Calculated properties

Q: What does HSE06 hybrid DFT give for rhombohedral NaLi$_4$NBr$_2$ [R$\bar{3}$m]?
A: The computed smallest direct gap is 2.549 eV.

Task: estimate the GAM result for MgO [P63/m].
Answer: computed smallest direct gap 3.212 eV
Measurements on MgO (rock salt, Fm-3m) find a band gap of 7.83 eV.